As4CdGa4Se [R3m], uniaxial strain ε = +1% along [11-20]
functional: CHGNet 0.3.0+D3(BJ) (machine-learned potential)
cell volume per atom: 24 Å³/atom

A15 niobium stannide [Pm-3n]
functional: PET-MAD-S 1.6 (machine-learned potential)
remark: doubtful: the cell is unstable against strain in DFT
polycrystalline longitudinal elastic wave velocity v_l: 4.864 km/s
isotropic aggregate V_S: 2.467 km/s
Θ_D (elastic): 309.8 K
expt.: Debye temperature = 234 K (polycrystal, 98.3% dense, calorimetric, T^3 term of the normal-state heat capacity below 22 K)

HgPb3Te4 [P4/mmm], at 6 gigapascals
functional: PET-MAD-S 1.6 (machine-learned potential)
cell volume per atom: 30 Å³/atom

Co2MgSi2Zn3 [P3m1]
functional: PBEsol
cell volume per atom: 13 Å³/atom

rock-salt InSe [Fm-3m], at 1.5 GPa
functional: LDA
cell volume per atom: 23 Å³/atom

HfPd [P4/nmm], (110) in-plane biaxial strain of -1.5%
functional: optB88-vdW
electronic density of states near the Fermi level (within about 0.2 eV): 0.799 states/eV per atom
mean Fermi speed: 2.795 10⁵ m/s

CoMn2Si [F-43m], in the unit cell of Mn2CoZn
functional: r2SCAN+rVV10
magnetic moment: 2.2 μB per atom

Ni5Pt4 [C2/m], FM spin arrangement
functional: v2-sregTM
electronic density of states near the Fermi level (within about 0.4 eV): 1.228 states/eV per atom
spin polarisation near the Fermi level: -50.53 %
largest local magnetic moment (spin contribution): 0.823 μ_B

Ag3AuBa2Ge4 [P-4m2], at 6 gigapascals
functional: r2SCAN
cell volume per atom: 21 Å³/atom

trifluoroarsine (AsF3) [Ama2]
functional: evGW0@PBEsol
remark: doubtful: the result may owe much to the strain of another method's geometry
reflectance R at λ = 589 nm: 3.432 %
n(589 nm): 1.455
n(193 nm): 1.562
imaginary part of the refractive index at 193 nm: 0.000

Ce2Co2GeH2Pb [P4mm]
functional: PBEsol
magnetic moment: 0.1 μB per atom

Al2K2O2STe [Pmm2]
functional: SevenNet-0 (machine-learned potential)
remark: without LO-TO splitting
top zone-centre optical mode: 591 1/cm

Al4As4SZn [R3m], (0001) in-plane biaxial strain of -3.6%
functional: PBEsol
harmonic mean of the directional hole effective masses: 0.307 m₀
E_strain: 29.54 meV per atom
avg. in-plane stress (+ = tension): -6.203 GPa

C2CdFeO6 [R-3], antiferromagnetic order between adjacent (0001) planes
functional: HSE06
largest local magnetic moment (spin contribution): 3.711 μ_B

As2Ga3InN2 [R3m], at 12 gigapascals
functional: r2SCAN
mass density: 6.787 g cm⁻³
mean nearest-neighbour (NN) spacing: 2.111 angstrom
distance from indium to the closest atom in its first coordination shell: 2.255 angstrom
maximum distance from In to its first-shell neighbors: 2.255 angstrom
ΔV/V_0: -14.22 %

ordered Mo0.25W0.75Te2 [Imm2], +2% biaxial (010) strain at constant perpendicular cell length
functional: PBE0
calculated band-gap energy: 1.7 eV